Computed values

Task: estimate the PBEsol+U result for SnO2 in Fd-3m.
Answer: cell volume per atom 29.0 Å³ per atom
Measurements on SnO2 (P42/mnm) find a volume of 11.91 Å³/atom (diffraction).

Task: estimate the rSCAN result for a sheet of C (+1% uniaxial strain in its plane, at right angles to a shortest lattice vector) (remark: doubtful: the k-mesh, or the interpolation on it, may be too coarse; without LO-TO splitting).
Answer: highest optical phonon frequency at Γ 1612 1/cm

Q: What does PBEsol give for InAl<sub>3</sub>Sb<sub>4</sub> in Pmm2?
A: The calculated density is 4.923 g/cc, the average nearest-neighbor distance is 2.738 angstrom, the lattice parameter along the a axis is 4.378 angstrom, the cell length b is 5.834 angstrom, the c-axis lattice parameter is 9.016 angstrom and the average distance from the In site to its 5 nearest neighbors is 2.899 angstrom.

Q: What does PBEsol give for GaB<sub>2</sub>N<sub>3</sub> in Imm2 (+1.6% biaxial strain in the (001) plane)?
A: The lattice parameter along the a axis is 2.767 angstrom, the cell length b is 8.364 angstrom, the c-axis lattice parameter is 3.920 angstrom, the calculated density is 4.881 g/cc, the average nearest-neighbor distance is 1.632 angstrom and the shortest N nearest-neighbour distance is 1.579 angstrom.

Q: What does PBE give for tantalum(V) oxide in C2/m (+2% biaxial strain in the (100) plane)?
A: The harmonic mean of the directional hole effective masses is 1.336 m_e, the E<sub>strained</sub> − E<sub>unstrained</sub> is 5.577 meV atom⁻¹ and the avg. in-plane stress (+ = tension) is 2.550 GPa.

Q: What does r2SCAN give for Mg<sub>2</sub>CdZnS<sub>4</sub> in P4/mmm?
A: The formation energy is -1.17 eV/atom.

Task: estimate the r2SCAN+D4 result for CuGaF4 in Cmmm (remark: doubtful: it includes the strain energy of another functional's geometry).
Answer: formation energy -2.22 eV/atom

Q: What does PBEsol give for LaGa2 in P6/mmm (remark: doubtful)?
A: The minimum optical phonon frequency ω<sub>min</sub> at the Γ point (imaginary modes negative) is 61.49 1/cm.

Q: What does PBE give for Pt2GeSi in Pmn21?
A: The maximum first-shell Ge–neighbour separation r<sub>max</sub> is 2.995 angstrom.

Task: estimate the GW (G0W0@PBE) result for HfZrO4 in Cmmm.
Answer: calculated direct band gap 5.210 eV

Q: What does PBE give for GeSi<sub>3</sub>O<sub>8</sub> in P-4?
A: The lattice parameter along the a axis is 5.005 angstrom, the c-axis lattice parameter is 7.462 angstrom, the calculated density is 2.531 g/cc and the average nearest-neighbor distance is 1.639 angstrom.

Q: What does LAK give for lead zirconium oxide in Amm2?
A: The harmonic mean of the directional hole effective masses is 0.652 m_e.